α-cuprous aluminum tetrachloride (under +4.5% shear between [001] and [110]) was studied in HSE06, where its computed energy band gap equals 4.50 eV. Experimentally, unstrained CuAlCl4 (P-42c) has an optical gap of 4.3 eV (powder, diffuse reflectance edge).
ordered Ca0.5Sr0.5O2 (I422, #97) (under uniaxial strain of +3% in the [001] direction) was studied in GW (G0W0@PBEsol), where its computed minimum direct band gap equals 5.092 eV.
NbReS2Se2 (P3m1, #156) was studied in rev-vdW-DF2, where its ΔHf equals -0.66 eV per atom.
cassiterite (tin dioxide) (+1.5% [100] uniaxial strain, lateral dimensions fixed) was studied in SevenNet-l3i5 (machine-learned potential) (remark: without LO-TO splitting), where its maximum zone-center phonon frequency (no LO-TO splitting) equals 706 cm-1. In experiments on unstrained SnO2 (rutile, P42/mnm), the highest zone-centre phonon is 782 cm⁻¹ (single crystal, B2g).
Within LDA, ReS4W (P-6m2, #187) (external pressure of 1 GPa) is found to have a net spin moment of 0.00 μB/atom.
Within MACE-MPA-0 (machine-learned potential), lanthanum yttrium oxide (LaYO3) (P-3m1, #164) (under biaxial strain of +1% in the (10-10) plane) (remark: without LO-TO splitting) is found to have a maximum zone-center phonon frequency (no LO-TO splitting) of 551 cm-1.
Within PBEsol, MgCuZn (Imma) (+3% uniaxial strain along [100], other dimensions held) is found to have an electronic density of states near the Fermi level (within about 0.2 eV) of 0.252 states/eV per atom and an applied uniaxial stress (σ > 0 for tension) of 4.928 GPa.
Cd7SSe2Te4 (Cm, #8) was studied in PBE0, where its computed minimum direct band gap equals 1.790 eV.
Within HSE03, a two-dimensional crystal of S6Sn2Zr (fixed TiSn2S6 cell) is found to have a computed minimum direct band gap of 2.081 eV.
BaO6PbZr2 (Amm2, #38) (external pressure of 9 GPa) was studied in SCAN, where its orientationally averaged effective hole mass (harmonic average) equals 1.599 m₀.
Within r²SCAN+D3(BJ), Al3As8B5 (P3m1, #156) is found to have an electronic density of states near the Fermi level (within about 0.4 eV) of 0.287 states/eV per atom.
Within PBEsol, Cd5S2SeTe2 (R3m) (-2% biaxial strain in the (0001) plane) is found to have a computed energy band gap of 0.00 eV.